Simulation summary

## Ruddlesden-Popper barium orthoplumbate (I4/mmm)
r²SCAN+rVV10 results
(001) surface energy (lowest-energy termination): 0.766 J m-2

## Ag8 Bi7 F32 Ga1 (C2/m)
r²SCAN0 results
magnetic moment: 0.00 μ_B/atom

## Al2 Ce1 Ge2(0001) (P-3m1)
r²SCAN+rVV10 results
specific surface energy: 1.00 J m-2

## Zr2ZnGa2 (P4/mbm)
r2SCAN results
calculated band-gap energy: 0.00 eV

## Ge2 P3 Sb1 Zn2 (C2)
HSE06 results
calculated band-gap energy: 1.42 eV

## Al1 Fe4 Si3 (P4/mmm)
r2SCAN results
γ (most stable face and termination): 2.11 J m-2
work function of the most stable termination of the lowest-energy surface: 4.70 eV

## Fe1 O4 Rh1 (Cmmm)
r2SCAN results
bulk modulus B0: 182 GPa

## TiV2S3 (Pnma), no spin
r2SCAN results
formation energy from the elements: -1.23 eV atom⁻¹

## Pt1 Rh1 Sn2 Sr1 (P4/nmm)
r2SCAN results
mean atomic volume: 22.6 Å³/atom

## NbPdB (Cmcm), (010) surface
r2SCAN results
work function Φ: 4.73 eV

## BiSc3S6 (P21/m), (30-1) surface
r²SCAN+rVV10 results
specific surface energy: 0.63 J m-2

## Ag1 I3 In2(101) (Pnma)
r2SCAN results
specific surface energy: 0.13 J m-2

## Li1 Pt3 Sc4(103) (I4/mmm)
r2SCAN results
work function Φ: 2.85 eV

## Hf5 N2 (C2/c), pH: 7
a Pourbaix diagram (r²SCAN, with tabulated energies of ions and oxides) results
ΔG_pbx (pH 7, 0 V): 3.69 eV atom⁻¹
mole fraction of constituent elements other than O and H leached or evolved as gas at 0 V, pH 7: 29 %
volume of O-bearing solid corrosion products normalized to the volume of material consumed (pH 7, 0 V): 1.5

## C32 F48 Pt3 S16 Ti1 (P-1)
r²SCAN+D4 results
mass density: 2.82 g cm⁻³
energy relative to competing phases: 226 meV per atom

## Tm3Ir2Si3 (Cmcm)
r2SCAN results
formation energy from the elements: -1.12 eV atom⁻¹

## Ga1 Mg2 N4 Sb1(010) (Pmn2_1)
r²SCAN+rVV10 results
specific surface energy: 1.49 J m-2

## Ba4 In6 O13 (Iba2)
HSE06 results
calculated band-gap energy: 1.65 eV

## Ag4 In3 (I4/mmm), spin polarisation off
r2SCAN results
mean atomic volume: 20.0 Å³/atom

## Si6 Ta3 V7(111) (Cm)
r2SCAN results
specific surface energy: 2.57 J m-2

## Ba1 O2 Sr1 (R-3m)
HSE06 results
calculated band-gap energy: 4.01 eV

## O7 Sb1 Sm3 (Cmcm)
r2SCAN results
formation energy from the elements: -3.17 eV atom⁻¹

## Ag6 Ge1 O8 S1 (I4_1/amd), point defect N(O)
the study of a defect (r²SCAN, against HSE06's band edges) results
defect formation energy at mid-gap under the most favorable growth conditions: 3.93 eV
defect formation energy at mid-gap on the lowest-energy site under the most favorable growth conditions: 3.93 eV

## PtB (R-3m), dilute Au solute
r2SCAN results
enthalpy of solution of Au substituting for Pt: 0.84 eV
solution energy of Au on the Pt site at saturation: 0.84 eV
relaxation volume of Au on the Pt site: 1.3 Å^3
Au–vacancy binding energy for Au on the Pt site: 0.46 eV